Q: What does DFT (PBE) give for willemite-II trisilicon tetranitride [I$\bar{4}$3d]?
A: The V/N is 9.8 Å3/atom.
Measurements on Si3N4 (P63/m) find a volume of 10.42 Å³/atom (diffraction).

Task: estimate the DFT (PBEsol) result for ZrGeO4 [I-4m2] (remark: doubtful).
Answer: hole effective mass (harmonic mean over directions) 5.438 mₑ

Task: estimate the MACE-MPA-0 (machine-learned potential) result for YGa$_{2}$N$_{3}$ [Cmcm] (in the unit cell of YSc$_{2}$N$_{3}$) (remark: without LO-TO splitting).
Answer: highest phonon wavenumber at q = 0 (without LO–TO splitting) 616 cm-1

Q: What does HSE06@PBE give for ordered AlSb$_{0.25}$P$_{0.75}$ [P$\bar{4}$3m] (uniaxial strain ∥ [001]: +2%, transverse dimensions constant)?
A: The calculated energy band gap is 1.22 eV.

Task: estimate the PET-OMat-S (machine-learned potential) result for Cd$_{5}$ZnS$_{3}$Se$_{3}$ [P3m1] (ε$_{biax}$ = +1% in the (0001) plane).
Answer: elastic strain energy 1.342 meV atom⁻¹ and average in-plane stress (tensile positive) 0.792 GPa

Q: What does MACE-MPA-0 (machine-learned potential) give for Ni3AuIn2 [P-3m1]?
A: The V/N is 15.1 Å3/atom.

Q: What does AM05 give for RbO$_{4}$I [F$\bar{4}$3m] (external pressure of 3 GPa)?
A: The V/N is 21.1 Å3/atom.
When RbO4I (I41/a) at ambient pressure is measured, the volume is 19.04 Å³/atom (diffraction).

Task: estimate the PBEsol+D3 result for Ga$_{2}$AlN$_{3}$ [Cm] (ε$_{biax}$ = -4.5% in the (100) plane).
Answer: elastic strain energy 55.06 meV atom⁻¹ and average in-plane stress (tensile positive) -17.52 GPa

Task: estimate the PET-OMAD-S (machine-learned potential) result for Sr$_{2}$NbTiO$_{6}$ [P4/mmm] (ε$_{biax}$ = -1.5% in the (110) plane).
Answer: V/N 12.2 Å3/atom

Task: estimate the DFT (PBE) result for CuCoAl$_{2}$ [Fm$\bar{3}$m].
Answer: elastic-constant Debye temperature T$_{D}$ 472.6 K

Task: estimate the PBE+D3(BJ) result for GaAl$_{2}$P$_{3}$ [P3m1].
Answer: hole effective mass (harmonic mean over directions) 0.291 mₑ

Task: estimate the DFT (PBE) result for In$_{2}$Al$_{2}$P$_{3}$As [Amm2].
Answer: ρ 3.884 g/cc, average nearest-neighbor distance 2.456 Å, cell parameter a 4.089 Å, unit-cell parameter b 8.151 Å, unit-cell parameter c 11.58 Å and In-site bond length averaged over the 4 nearest neighbours 2.581 Å

Task: estimate the DFT (PBEsol) result for a 2D sheet of nickel(IV) oxide (+1.5% in-plane biaxial strain).
Answer: lowest zone-center optical phonon frequency (negative if imaginary) 491.1 cm-1

Q: What does DFT (PBE) give for TiPt2Al3 [P-3m1]?
A: The V/N is 15.8 Å3/atom.

Q: What does DFT (PBEsol) give for Ti3VO6 [R3] (+2.25% uniaxial strain along [11-20], other dimensions held)?
A: The largest atomic spin magnetic moment is 1.636 μ_B, the elastic strain energy is 4.864 meV atom⁻¹ and the uniaxial stress (+ tensile, − compressive) is 7.308 GPa.

Q: What does DFT (PBEsol) give for nickel monoselenide [P4$_{2}$/mmc] (+3% strain applied along the [001] axis) (remark: without LO-TO splitting)?
A: The highest phonon wavenumber at q = 0 (without LO–TO splitting) is 313 cm-1.

Q: What does DFT (PBE) give for HgB$_{2}$CGe [Pmn2$_{1}$]?
A: The mean density of states in a window of roughly ±0.2 eV centred on E$_{F}$ is 0.195 states/eV per atom.

Task: estimate the mBJ result for wurtzite CdTe [P63mc].
Answer: hole effective mass (harmonic mean over directions) 0.358 mₑ
When CdTe (zincblende, F-43m) is measured, the hole mass is 0.66 m_e.

Q: What does PET-MAD-S 1.6 (machine-learned potential) give for Pb2SnTiS6 [Amm2]?
A: The V/N is 28.1 Å3/atom.

Task: estimate the DFT (r2SCAN) result for silicon(IV) oxide [Ima2] (ε$_{biax}$ = +0.75% in the (100) plane).
Answer: calculated energy band gap 6.43 eV
In the lab, unstrained SiO2 (phase not stated) shows a band gap of 9.0 eV (300 K).

Task: estimate the hybrid DFT (HSE06) result for Ga2BAs3 [P3m1] (+2% biaxial strain in the (0001) plane, other dimensions held).
Answer: calculated energy band gap 0.42 eV

Q: What does DFT (LDA) give for Li3OCl [Pm-3m] (+0.75% biaxial strain in the (111) plane)?
A: The direction-averaged optical dielectric constant is 3.244.

Q: What does PET-OMat-S (machine-learned potential) give for palladium monosulfide [P4$_{2}$/mmc]?
A: The arithmetic mean of the Voigt and Reuss shear moduli is 20.62 GPa, the VRH Young's modulus is 57.69 GPa, the elastic stiffness coefficient c$_{11}$ is 127.2 GPa, the elastic stiffness coefficient c$_{12}$ is 45.70 GPa, the elastic stiffness coefficient c$_{13}$ is 103.4 GPa and the elastic stiffness coefficient c$_{33}$ is 205.5 GPa.

Task: estimate the PET-OMat-S (machine-learned potential) result for hcp titanium.
Answer: V/N 17.3 Å3/atom
Experiment gives it a volume of 17.66 Å³/atom (diffraction).